DFT results

DFT (LDA) predicts that N substituting for O (site 1 of 4) in Mg4CdCuO6 (space group P2/m) (8.33% N) (remark: doubtful) has a net magnetic moment of the simulation cell (spin only) of 3 μB.

r2SCAN+rVV10 gives neutral Va$_{La}$ in NaCl-type LaSb (La-rich limit, 32-atom supercell) (remark: doubtful: it includes the strain energy of another functional's geometry) a formation enthalpy of 6.35 eV.

DFT-PBEsol gives In$_{3}$P$_{2}$Sb (space group Pm, No. 6) a mean separation ⟨d⟩ between antimony and its 4 closest neighbors of 2.770 angstrom.

DFT-PBEsol predicts that a (010)-oriented Rb$_{2}$Pd$_{3}$Se$_{4}$ surface (space group Fddd, No. 70) (8.3 Å thick film) has an average nearest-neighbor distance of 2.640 angstrom, a slab thickness between the outermost nuclei of 6.889 angstrom and a closest atom–atom distance of 2.369 angstrom.

DFT-PBE gives Mn$_{2}$Fe$_{2}$Pt$_{5}$Ni$_{7}$ (space group P2, No. 3) (remark: doubtful: it includes the strain energy of another functional's geometry) a heat of formation of -0.19 eV atom⁻¹.

rev-vdW-DF2 predicts that a (110)-oriented WGeSi surface (space group I4mm, No. 107) (11.5 Å thick film) has a N(E) within ~0.2 eV of E$_{F}$ of 0.579 states/eV per atom.

rev-vdW-DF2 predicts that neutral Ga$_{Te}$ in Zr$_{2}$GaBiTe$_{2}$ (space group P-4m2, No. 115) (24 atoms per supercell, pure elements as reference) (remark: doubtful: it includes the strain energy of another functional's geometry) has a formation enthalpy of 1.41 eV.

DFT-PBE gives a (100)-oriented VTiO$_{4}$ surface (space group Cmmm, No. 65) (13.0 Å thick film) a theoretical electronic band gap of 0.00 eV.

DFT-PBEsol gives a (11-20)-oriented ordered Mg$_{0.75}$Zn$_{0.25}$S surface (space group P-6m2, No. 187) (4.2 Å thick film) a γ$_{surf}$ of 0.50 J/m^2.

DFT (r2SCAN) predicts that CsMn$_{2}$P$_{2}$ (space group I4/mmm, No. 139) has a N(E) within ~0.4 eV of E$_{F}$ of 0.513 states/eV per atom, a spin polarization P close to the Fermi level of -41.52 % and a largest single-site spin moment (m$_{max}$) of 2.025 μB. In experiments on CsMn2P2 (I4/mmm), the ordered moment is 2.94 μB (for Mn, 3.5 K, neutron powder diffraction).

DFT (r2SCAN) gives a neutral Pd vacancy in CsCl-type MgPd (space group Pm-3m) (32-atom cell, Mg-rich) a formation enthalpy of 0.08 eV.

DFT (LDA) gives Cl$_{Se}$ in ordered W$_{0.5}$Mo$_{0.5}$SeTe (space group P-6m2, No. 187) (substitution level 1/8) a theoretical widest gap in the density of states around E$_{F}$ of 0.333 eV and a theoretical energy of the lowest unoccupied state relative to the highest occupied state of 0.000 eV.

PBEsol+D3(BJ) predicts that a (0001)-oriented Au$_{2}$Ag surface (space group P-3m1, No. 164) (7.0 Å thick film) has a N(E) within ~0.2 eV of E$_{F}$ of 0.300 states/eV per atom.

DFT (LDA) gives neutral Va$_{Te}$ (next to 3 Mo) in ordered W$_{0.5}$Mo$_{0.5}$Te$_{2}$ (space group P-6m2, No. 187) (24 atoms per supercell, pure elements as reference) (remark: doubtful: it includes the strain energy of another functional's geometry) a formation enthalpy of 3.23 eV.

r2SCAN+D3(BJ) gives PbF$_{4}$ (space group I4/mmm, No. 139) (remark: doubtful) a lattice parameter c of 7.769 angstrom. When it is measured, a = 4.247, c = 8.03 Å (SnF4 type).

DFT-PBEsol predicts that ordered BaZr$_{0.5}$Ti$_{0.5}$O$_{3}$ (space group Fm-3m, No. 225) has a heat of formation of -3.34 eV atom⁻¹.

PW91 gives Sc$_{3}$InGa$_{2}$Al$_{2}$O$_{12}$ (space group R3, No. 146) a theoretical electronic band gap of 3.64 eV.

DFT-PBEsol predicts that Nb substituting for Ti in HfTiO4 (space group P21212) (1 in 4) has a substitution energy E$_{sub}$ of 1.60 eV.

DFT-PBE predicts that Sb$_{Cd}$ (site 4 of 5) in ordered CdS$_{0.2}$Te$_{0.8}$ (space group Cm, No. 8) (substitution level 1/15) has an a of 7.972 angstrom, a b of 4.578 angstrom, a lattice parameter c of 19.26 angstrom, an average distance from the dopant site to its 4 nearest neighbors of 3.043 angstrom and a ΔV$_{atom}$/V$_{atom}$ of 1.686 %.

DFT (LDA) gives a neutral Si vacancy in α-cristobalite SiO2 (space group P41212) (24-atom cell) a net magnetic moment of the simulation cell (spin only) of 4 μB and a largest single-site spin moment (m$_{max}$) of 0.727 μB.

DFT-PBEsol predicts that S$_{N}$ (site 2 of 4) in YAl$_{3}$N$_{4}$ (space group P3m1, No. 156) (substitution level 1/16) (remark: doubtful: it includes the strain energy of another functional's geometry) has a substitution energy E$_{sub}$ of 2.16 eV.

PBE+D3(BJ) gives neutral Va$_{Se}$ (next to 3 In) in ordered In$_{0.25}$Ga$_{0.75}$Se$_{0.5}$S$_{0.5}$ (space group P3m1, No. 156) (32-atom supercell) a theoretical widest gap in the density of states around E$_{F}$ of 0.674 eV and a theoretical energy of the lowest unoccupied state relative to the highest occupied state of 0.674 eV.

optB88-vdW predicts that a sheet of AlB3P4 (space group C2/m) (1 layer) has an IP of 5.78 eV.

DFT-PBE predicts that a (110)-oriented NiCuO$_{4}$ surface (space group Imma, No. 74) (4.0 Å thick film) has a theoretical electronic band gap of 0.00 eV.